Calculated properties

crystal, symmetry, case, measured, functional, remark, result
ordered Sc0.5In0.5N, -, "(110) film, ~9 Å thick ({100} of the parent cubic lattice), outermost Sc replaced by Al", -, DFT-PBEsol, -, E_vac − E_VBM 4.37 eV
tetragonal thallium indium ditelluride, I4/mcm, "(101) slab, 10.9-Å-thick slab", bulk TlInTe2 (I4/mcm): band gap = 0.86 eV (indirect), HSE06@PBE, -, theoretical E_gap 1.36 eV
monoclinic ordered Mg0.25Zn0.75O, Pm, -, -, mBJ, -, electron band mass 0.37 m_0
hexagonal CaZn2Pd3, P6/mmm, -, -, PET-OMat-S (machine-learned potential), -, G_Hill 43.06 GPa; Young's modulus (Voigt–Reuss–Hill average) 112.1 GPa; stiffness matrix element C11 138.6 GPa; stiffness matrix element C12 59.21 GPa; stiffness matrix element C13 69.39 GPa; stiffness matrix element C33 186.7 GPa
Cu4Zn2HfTiSe8, C2, -, -, RPBE, doubtful: it includes the strain energy of another functional's geometry, mixing enthalpy with respect to I-4 Cu2ZnHfSe4 and I-4 Cu2ZnTiSe4 0.673 meV per atom
triclinic SiCO4, P1, -, -, DFT-PBEsol, -, cell volume per atom 11.9 Å^3/atom
hexagonal LiC6, P6/mmm, "(10-10) slab, 7.5-Å-thick slab", -, DFT-PBEsol, -, electron work function 5.59 eV
orthorhombic SrSnS3, Pnma, "Sn-site In (In_{Sn}), substitution level 1/8", -, DFT-PBE, -, theoretical widest band gap in the vicinity of the Fermi level 0.548 eV; theoretical energy gap between occupied and unoccupied states 0.000 eV
trigonal InAl2P3, P3m1, "In-site Mg (Mg_{In}), substitution level 1/4", -, r²SCAN+rVV10, -, theoretical widest band gap in the vicinity of the Fermi level 1.505 eV; theoretical energy gap between occupied and unoccupied states 0.000 eV
tetragonal HfGe2TiO8, I-4, -, -, MACE-MPA-0+D3(BJ) (machine-learned potential), -, bulk elastic modulus 214 GPa
orthorhombic HfMoSi, Pnma, "(001) slab, 8.1-Å-thick slab", -, DFT-PBEsol, -, surface energy σ 2.67 J/m^2
hexagonal boron nitride (BN), P-6m2, "sheet, thickness of 3 layers", "BN (hexagonal (layered), P63/mmc): smallest direct gap = 6.42 eV (film, 300 K, photocurrent excitation spectroscopy)", GLLB-SC, -, theoretical lowest direct bandgap 7.675 eV
1T-platinum diselenide, -, -, volume = 20.18 Å³/atom (diffraction), rev-vdW-DF2, -, cell volume per atom 21.1 Å^3/atom
tetragonal CsMn2P2, I4/mmm, "(101) slab, 7.4-Å-thick slab", -, DFT (LDA), -, DOS within ~0.2 eV of E_F 0.563 states/eV per atom; degree of spin polarisation around E_F -52.99 %; largest atomic spin magnetic moment 2.853 μB
aluminum arsenide (AlAs), -, "(110) film, t ≈ 14 Å, outermost As atoms replaced with N", -, DFT-r2SCAN, -, average nearest-neighbor distance 2.234 Å; vertical distance between the top and bottom atoms 10.66 Å; distance from a substituent to the closest unsubstituted atom of the slab 1.859 Å
orthorhombic strontium plumbate (SrPbO3), Imma, -, -, SevenNet-0 (machine-learned potential), -, Debye temperature Θ_D from the average sound velocity 319.4 K
monoclinic InGaS3, Cm, "(010) slab, 5.7-Å-thick slab", -, DFT-PBE, -, E_vac − E_VBM 6.00 eV
monoclinic BiPO5, Cc, "Bi-site Ge (Ge_{Bi}), substitution level 1/6", -, DFT-r2SCAN, -, substitutional energy 1.75 eV
triclinic NaLiSn4As4, P-1, "Sn-site Sb (Sb_{Sn}) (site 1 of 2), substitution level 1/12", -, DFT-PBE, -, substitutional energy -0.06 eV
wurtzite aluminum nitride, -, "neutral Al interstitial (Al_{i}), +1% biaxial (0001) strain, 36-atom supercell, Al-rich conditions", -, DFT-PBEsol, -, E_form 9.64 eV
cubic La4Pb3, I-43d, -, -, SCAN, -, DOS within ~0.4 eV of E_F 0.523 states/eV per atom
cubic LaRu4P12, Im-3, -, -, DFT (LDA), -, DOS within ~0.4 eV of E_F 0.233 states/eV per atom
VS2O8, R3, "neutral Li interstitial, 33-atom cell, from the pure elements", -, DFT-PBE, -, E_form -4.84 eV
monoclinic W3Ge2Si4, C2/m, "(010) slab, 9.2-Å-thick slab", -, DFT-PBE, -, average nearest-neighbor distance 2.553 Å; slab thickness d between the centres of the outermost atoms 7.482 Å; min. internuclear distance 2.505 Å